Simulation summary

compound  symmetry  case  functional  result  measured
orthorhombic MoIr<sub>5</sub>  Amm2  -  r²SCAN  lattice parameter a 4.388 angstrom; length of lattice vector b 8.270 angstrom; unit-cell edge length c 4.774 angstrom; volumetric mass density 20.26 g/cm³; mean nearest-neighbor separation 2.707 angstrom; average nearest-neighbor distance around Mo (CN = 12) 2.739 angstrom  -
HoOF  R-3m  -  GGA-PBEsol  lattice parameter a 3.774 angstrom; unit-cell edge length c 18.81 angstrom; volumetric mass density 8.584 g/cm³; mean nearest-neighbor separation 2.295 angstrom; minimum interatomic distance 2.234 angstrom  a = 3.804, c = 18.935 Å (powder X-ray diffraction); HoOF (phase not stated): density = 8.4 g/cm³
orthorhombic BaAg<sub>2</sub>Sb<sub>2</sub>  Cmme  -  r²SCAN  lattice parameter a 6.838 angstrom; length of lattice vector b 6.849 angstrom; unit-cell edge length c 11.67 angstrom  -
CuC4NH3I  P-1  -  r2SCAN+D3(BJ)  lattice parameter a 4.230 angstrom; length of lattice vector b 7.500 angstrom; unit-cell edge length c 8.935 angstrom  a = 4.311, b = 7.751, c = 9.098 Å (single crystal, 294 K, single-crystal X-ray diffraction, on the paper's own axes)
PdNi7Ge2Si6  Pm  -  r²SCAN  lattice parameter a 7.730 angstrom; length of lattice vector b 3.380 angstrom; unit-cell edge length c 7.768 angstrom  -
monoclinic Ca<sub>2</sub>MgRuO<sub>6</sub>  C2/m  -  r²SCAN  lattice parameter a 9.356 angstrom; length of lattice vector b 5.442 angstrom; unit-cell edge length c 5.477 angstrom  -
tetragonal Zn<sub>2</sub>TiO<sub>4</sub>  P4<sub>3</sub>22  Co atom occupying a Zn lattice site (6-fold site), 1 in 8  r²SCAN  lattice parameter a 5.996 angstrom; unit-cell edge length c 8.371 angstrom; mean distance between the dopant and its 6 nearest neighbours 2.095 angstrom; change in average atomic volume -0.226 %  -
chalcopyrite CuBSe<sub>2</sub>  I-42d  Ga atom occupying a B lattice site, 1 in 8  r²SCAN  lattice parameter a 5.323 angstrom; unit-cell edge length c 9.867 angstrom; mean distance between the dopant and its 4 nearest neighbours 2.377 angstrom; change in average atomic volume 3.422 %  -